Calculated properties

formula  symmetry  system  theory  remark  result  measured
In2GaNAs2  Imm2, orthorhombic  -  optB88-vdW  -  cell volume per atom 23 Å^3/atom  -
TiNbO4  Cmmm  -  MACE-MPA-0 (machine-learned potential)  without LO-TO splitting  highest Γ-point phonon frequency 578 cm-1  -
Bi4O7  P-1  -1.5% biaxial strain in the (100) plane  HSE  -  computed minimum direct band gap 2.390 eV  unstrained Bi4O7 (P-1): band gap = 1.89 eV (optical gap quoted from earlier work)
ReMoS3Te  P3m1, trigonal  -  vdW-DF3-opt1  -  cell volume per atom 19 Å^3/atom  -
Ru2ZnP  P4/mmm, tetragonal  -  PET-MAD-S 1.6 (machine-learned potential)  without LO-TO splitting  highest Γ-point phonon frequency 357 cm-1  -
K2InBiCl6  R3, rhombohedral  +1.12% shear deformation between [11-20] and [0001]  HSE  -  computed minimum direct band gap 3.093 eV  -
InAlSb2  P-4m2, tetragonal  -  LAK  -  computed bandgap energy 0.7 eV  -
MgSnO3  R32  -  G0W0+BSE  -  refractive index at λ = 589 nm from the Bethe–Salpeter equation 1.901  -
CaAuMnSi2  I-4m2, tetragonal  -  HSE03  -  density of states N(E) averaged over approximately E_F ± 0.2 eV 0.207 states/eV per atom; spin polarization near E_F 18.75 %; Hill-averaged shear modulus G_H 49.98 GPa; VRH-averaged elastic modulus E 125.5 GPa; elastic modulus C11 156.2 GPa; elastic modulus C12 33.36 GPa  -
CsCl-type KH  Pm-3m, cubic  biaxially strained by +2.4% in the (001) plane  r²SCAN  -  strain energy 3.563 meV/atom; ⟨σ_∥⟩ (tension positive) 1.183 GPa  -
La2GaCu3O6  C2/m, monoclinic  -  HSE  -  computed bandgap energy 3.4 eV  -
MgRh3B  Pm-3m, cubic  -  vdW-DF3-opt1  -  incompressibility 194 GPa  -